Computed values

GeSn3TeSe3 (Immm) / PET-OMAD-S (machine-learned potential) / volume: 26.2 Å³/atom
Y-Sc-Ir compound YSc4Ir5 (P4/mmm), under biaxial strain of +2.4% in the (001) plane / r2SCAN / volume: 17.7 Å³/atom
KYbO2 (R-3m) / HSE06 / volume: 15.2 Å³/atom
Ir-Ga-Al compound IrGa4Al (I4/mcm), under biaxial strain of -3.6% in the (001) plane / r2SCAN / volume: 15.9 Å³/atom
Ir3Au5 (P4/mmm) / PBEsol / volume: 15.8 Å³/atom
InSbSe4 (C2/m) / rVV10 / volume: 27.1 Å³/atom
orthorhombic CaZrO3 (Pnma) / MACE-MPA-0 (machine-learned potential) / volume: 13.4 Å³/atom; vs experiment: volume = 12.87 Å³/atom (diffraction)
InB2NSb2 (P3m1) / rMS-RPBEl / volume: 18.0 Å³/atom
WSSe (Pm), +0.75% axial strain in the [001] direction / GFN1-xTB (tight binding) (remark: doubtful: it relaxed to a cell whose proportions differ from the given one's by over 8%) / volume: 18.0 Å³/atom
Ga-Au-Sn compound Ga2Au2Sn (P3m1) / PBEsol / volume: 20.9 Å³/atom
YScO3 (Pnma) / PET-OMAD-S (machine-learned potential) / volume: 12.1 Å³/atom
In4BAs3Sb2 (Cm), -1% biaxial strain in the (001) plane / r2SCAN / volume: 27.0 Å³/atom
Ru-Co-Ni compound Ru6CoNi (Pm-3) / r2SCAN / volume: 13.2 Å³/atom
Sc-Ti-Cd compound Sc4TiCd5 (P4/mmm) / PBEsol / volume: 20.5 Å³/atom
Mn3FePb2F12 (C2) / SevenNet-l3i5 (machine-learned potential) / volume: 16.1 Å³/atom
Bi2TeO6 (Cmce) / PBEsol / volume: 13.4 Å³/atom
Ti-Mn-Pd compound Ti4Mn3Pd (P4/mmm), +0.8% axial strain in the [110] direction / SevenNet-l3i5 (machine-learned potential) / volume: 14.0 Å³/atom
Mn-Cu-Co-Sn compound MnCuCo4Sn2 (P4/mmm), under biaxial strain of -0.75% in the (001) plane / r2SCAN (remark: doubtful: it relaxed to a cell whose proportions differ from the given one's by over 8%) / volume: 13.2 Å³/atom
hafnium zirconium niobium antimonide HfZrNbSb (I4/mmm) / HISS / volume: 20.7 Å³/atom
chromium nitride (I4/mmm) / PBEsol / volume: 8.4 Å³/atom; vs experiment: CrN (Fm-3m): volume = 8.92 Å³/atom (diffraction)
TaZrSiGe (Pmmm) / r2SCAN / volume: 17.4 Å³/atom
B1 magnesium sulfide / r2SCAN / volume: 17.5 Å³/atom; vs experiment: volume = 17.61 Å³/atom (diffraction)
Zn6Hg2SeSTe6 (Cm) / PBEsol / volume: 27.7 Å³/atom
calcium magnesium vanadium oxide CaMgV2O7 (C2) / r²SCANh / volume: 13.1 Å³/atom; vs experiment: CaMgV2O7 (P21/c): volume = 12.36 Å³/atom (diffraction)